First-principles data

With HSE06 hybrid DFT, we obtain for powellite (calcium molybdate) a computed least direct gap of 4.88 eV. Experimentally, CaMoO4 (I41/a) has a band gap of 4.76 eV (single crystal, optical absorption edge).

With r²SCAN, from the optical spectrum, we obtain for sudovikovite (platinum diselenide) a plasma energy of the free electrons of 1.97 eV. In experiments on it, the plasma energy is 1.09 eV (in the basal plane, at 10 K, from infrared reflectivity, on a single crystal).

With an optimally tuned hybrid (PBE-based), we obtain for ZnCN2 (zinc cyanamide) (space group I-42d) a tuned share of exact exchange at short range of 30.1 % and a spread of the Wannier function that it's tuned on of 1.20 Å².

With r2SCAN meta-GGA, we obtain for Fe2Ni5Ga (space group Fmmm) a net magnetic moment of 1.04 μB per atom.

With G0W0 from r²SCAN (with r²SCAN's spin-orbit coupling added), we obtain for CdZnSe2 (space group P-4m2) a computed least direct gap by G0W0 with spin-orbit coupling of 1.95 eV and a computed excess of the least direct gap over the band gap by G0W0 with spin-orbit coupling of 0.00 eV.

With r²SCAN+rVV10, we obtain for Ba3Ge2Sb4 (space group P21/c) (remark: without LO-TO splitting) a highest zone-center phonon frequency of 239 cm⁻¹.

With r2SCAN meta-GGA, we obtain for Cd6Mg5 (space group Cmmm) a bulk modulus of 50 GPa.

Calculations on La3Pd5 (space group P-62m) (no spin) with r2SCAN meta-GGA yield a density of 8.75 g/cm³, a cohesive energy of 4.91 eV/atom and a states at Fermi level of 0.394 per eV per atom.